Calculated properties

HfTi2NbN4 [Pmm2], neutral Ti vacancy (site 2 of 2), 32-atom cell
functional: PBE
mean density of states in a window of roughly ±0.4 eV centred on EF: 0.344 states/eV per atom

MnP, (100) film, about 8 Å thick
functional: PBEsol
work function: 4.91 eV

W2Se3S [Cm], sheet, 1 layer
functional: rev-vdW-DF2
ionization potential: 5.43 eV

B1 ZrC, (001) facet, 14.0 Å thin film
functional: r²SCAN
mean density of states in a window of roughly ±0.2 eV centred on EF: 0.147 states/eV per atom

tetragonal CuSnO2 [P4mm], free-standing 2D crystal, 3-layer-thick film
functional: LDA
remark: doubtful
work function: 5.12 eV

In2PSb [R3m], (11-20) surface, 4.4 Å film
functional: MACE-MPA-0 (machine-learned potential)
surface energy: 0.34 J/m^2

cubic SnSi7Ge8 [F-43m]
functional: LDA
a: 11.13 Å
D_calc: 4.315 g cm⁻³
mean nearest-neighbour distance: 2.393 Å
average nearest-neighbor distance around Ge (CN = 4): 2.411 Å

defect chalcopyrite Ga2CdSe4, Al substitutional on Cd (AlCd), 1-in-5 replacement
functional: PBE
ΔE_sub: 0.49 eV

zinc-blende BP, (110) facet, 20.9 Å thin film
functional: rSCAN
ionization potential: 5.74 eV

orthorhombic AuCoSi2 [Pmn21], (100) facet, 10.5 Å thin film
functional: PBE
work function: 4.73 eV

tetragonal BiSi2TaO8 [I-4m2], (100) facet, 10.3 Å thin film
functional: LDA
computed bandgap energy: 2.26 eV

β-Zr2N2S
functional: B3LYP
computed largest energy gap near the Fermi level: 1.896 eV
computed energy of the lowest unoccupied state relative to the highest occupied state: 1.896 eV
experiment: Zr2N2S (P63/mmc): optical gap 2.9 eV (film, nanostructure, 99 nm, ellipsometry)

orthorhombic TiSi [Cmmm], (100) facet, 7.2 Å thin film
functional: LDA
remark: doubtful: it includes the strain energy of another functional's geometry
surface energy: 1.97 J/m^2

rhombohedral GaAlIn2O6 [R3]
functional: PBEsol
conduction-band effective mass: 0.22 mₑ

trigonal Ga2SeS [P3m1], Zn substitutional on Ga (ZnGa) (site 4 of 8), 4.17% Zn-doped
functional: PBE+D3(BJ)
a: 3.707 Å
lattice constant c: 30.89 Å
doped-site bond distance d_avg, averaged over the 4 nearest neighbours: 2.424 Å
relative change in mean atomic volume: -0.800 %

monoclinic In4Al2Ga6As3Sb9 [Cm]
functional: PBEsol
energy of mixing ΔE_mix (reference states: Ga2Al2AsSb3 and Ga2In2AsSb3, both in space group R3m): -1.959 meV/atom

W2SeTe3 [C2/m], sheet, 1 layer
functional: rev-vdW-DF2
enthalpy of formation: -0.08 eV/atom

2H-WS2 [P63/mmc], sheet, 3 layers
functional: rev-vdW-DF2
mean nearest-neighbour distance: 2.416 Å
thickness excluding van der Waals radii: 15.58 Å
average interlayer distance d: 6.213 Å

monoclinic IrNi3Si4 [Pm]
functional: PET-OMat-S (machine-learned potential)
enthalpy of formation: -0.53 eV/atom

TiSi2O6 [C2]
functional: r²SCAN
computed largest energy gap near the Fermi level: 4.599 eV
computed energy of the lowest unoccupied state relative to the highest occupied state: 4.599 eV

rhombohedral BiSbSTe2 [R3m], free-standing 2D crystal, 1 monolayer
functional: PBEsol+D3(BJ)
remark: doubtful
electron affinity (EA): 3.86 eV

rhombohedral ZnHg4Se5 [R3m], (11-20) facet, 8.7 Å thin film
functional: PBEsol
electron affinity (EA): 4.78 eV

Hf2GeSiO8 [I-4]
functional: PBEsol
mean atomic volume: 9.9 Å3/atom

rhombohedral GaBP2 [R3m], (11-20) facet, 5.3 Å thin film
functional: r²SCAN
computed bandgap energy: 0.00 eV